* 4H-SiC in P63mc, started as P63mc (form 1): EDIP (force field) volume 10.4 Å³/atom; vs measured: SiC (24-layer polytype, R3m): volume = 10.37 Å³/atom (diffraction)